First-principles data

| crystal | symmetry | experiment | theory | computed band gap [eV] |
|---|---|---|---|---|
| Cd1 O6 Sb2 | P4$_{2}$/mnm, tetragonal | Cd1 O6 Sb2 (P-31m): band gap = 3.48 eV (powder, diffuse reflectance) | DFT-HSE06 | 1.9 |